Simulation summary

MgMnC2O6 (R-3) (-0.5% biaxial strain in the (10-10) plane) was studied in PET-OMat-S (machine-learned potential) (remark: without LO-TO splitting), where its highest phonon wavenumber at q = 0 (without LO–TO splitting) equals 1410 cm⁻¹.
Within optPBE-vdW, ScRuNiZn (Pmmm) (remark: without LO-TO splitting) is found to have a highest phonon wavenumber at q = 0 (without LO–TO splitting) of 265 cm⁻¹.
Within MACE-MPA-0 (machine-learned potential), LiAgTa2Se6 (R3) (remark: without LO-TO splitting) is found to have a highest phonon wavenumber at q = 0 (without LO–TO splitting) of 257 cm⁻¹.
YAu2Tl (Fm-3m) was studied in DFT-HSE06 (remark: without LO-TO splitting), where its highest phonon wavenumber at q = 0 (without LO–TO splitting) equals 130 cm⁻¹.
BaCdPt2Al (I-4m2) (on the lattice of BaCdPt2In) was studied in DFT-PBEsol (remark: doubtful: it relaxed to a cell whose proportions differ from the given one's by over 8%; without LO-TO splitting), where its highest phonon wavenumber at q = 0 (without LO–TO splitting) equals 193 cm⁻¹.
Within DFT-r2SCAN, ordered CsBr0.75I0.25 (Cmmm) (remark: without LO-TO splitting) is found to have a highest phonon wavenumber at q = 0 (without LO–TO splitting) of 80 cm⁻¹.
Within DFT-PBEsol, KSrRhF6 (P312) (remark: without LO-TO splitting) is found to have a highest phonon wavenumber at q = 0 (without LO–TO splitting) of 523 cm⁻¹.
Within DFT-PBEsol, ordered Mg0.5Zn1.5Pt (P6/mmm) (remark: without LO-TO splitting) is found to have a highest phonon wavenumber at q = 0 (without LO–TO splitting) of 292 cm⁻¹.
Within DFT-PBEsol, MgIn2SnAs4 (I-42m) (+1.5% biaxial strain parallel to (001)) (remark: without LO-TO splitting) is found to have a highest phonon wavenumber at q = 0 (without LO–TO splitting) of 275 cm⁻¹.
Lu3GaC2F4 (Cm) was studied in DFT-PBEsol (remark: without LO-TO splitting), where its highest phonon wavenumber at q = 0 (without LO–TO splitting) equals 679 cm⁻¹.
Within DFT-r2SCAN, MgHg2Zn3S6 (P3m1) (remark: without LO-TO splitting) is found to have a highest phonon wavenumber at q = 0 (without LO–TO splitting) of 388 cm⁻¹.
Within PET-OMat-S (machine-learned potential), Sr3Zn3BiAs2H3 (R3) (at 2.5 GPa) (remark: without LO-TO splitting) is found to have a highest phonon wavenumber at q = 0 (without LO–TO splitting) of 1216 cm⁻¹.
MnRh2Ga (Fm-3m) (+1.5% uniaxial strain along [001]) was studied in DFT-HSE06 (remark: without LO-TO splitting), where its highest phonon wavenumber at q = 0 (without LO–TO splitting) equals 245 cm⁻¹.
VSnTaS6 (P3m1) was studied in r2SCAN+rVV10 (remark: without LO-TO splitting), where its highest phonon wavenumber at q = 0 (without LO–TO splitting) equals 396 cm⁻¹.
Fr2CaCl4 (I4/mmm) was studied in DFT-r2SCAN (remark: without LO-TO splitting), where its highest phonon wavenumber at q = 0 (without LO–TO splitting) equals 270 cm⁻¹.
Within DFT-PBEsol, FeAu3 (Pmmn) (at the lattice parameters of TaAu3) (remark: without LO-TO splitting) is found to have a highest phonon wavenumber at q = 0 (without LO–TO splitting) of 156 cm⁻¹.
Within PET-OMAD-S (machine-learned potential), ordered RbBr0.5I0.5 (R-3m) (remark: without LO-TO splitting) is found to have a highest phonon wavenumber at q = 0 (without LO–TO splitting) of 85 cm⁻¹.
Within PET-OMAD-S (machine-learned potential), L12 ScIr3 (remark: without LO-TO splitting) is found to have a highest phonon wavenumber at q = 0 (without LO–TO splitting) of 270 cm⁻¹.
Measurements on AlSb (F-43m) at ambient pressure find a highest zone-centre phonon of 319 cm⁻¹ (infrared reststrahlen reflectivity). AlSb (F-43m) (at 2 GPa) was studied in DFT-r2SCAN (remark: without LO-TO splitting), where its highest phonon wavenumber at q = 0 (without LO–TO splitting) equals 328 cm⁻¹.
Within MACE-MPA-0 (machine-learned potential), ordered BeMgS0.5Te1.5 (P-4m2) (remark: without LO-TO splitting) is found to have a highest phonon wavenumber at q = 0 (without LO–TO splitting) of 466 cm⁻¹.
CsLiCu2Br4 (I222) was studied in DFT-PBEsol (remark: without LO-TO splitting), where its highest phonon wavenumber at q = 0 (without LO–TO splitting) equals 312 cm⁻¹.
fluorite-type NiSi2 (+0.75% biaxial strain parallel to (110)) was studied in DFT-HSE06 (remark: without LO-TO splitting), where its highest phonon wavenumber at q = 0 (without LO–TO splitting) equals 337 cm⁻¹.
Within DFT-r2SCAN, double perovskite LiLa2NbO6 (shear strain of +3% between the [001] and [010] directions) (remark: without LO-TO splitting) is found to have a highest phonon wavenumber at q = 0 (without LO–TO splitting) of 717 cm⁻¹.
chalcopyrite MgSiAs2 (-1% biaxial strain parallel to (110)) was studied in DFT-r2SCAN (remark: without LO-TO splitting), where its highest phonon wavenumber at q = 0 (without LO–TO splitting) equals 400 cm⁻¹.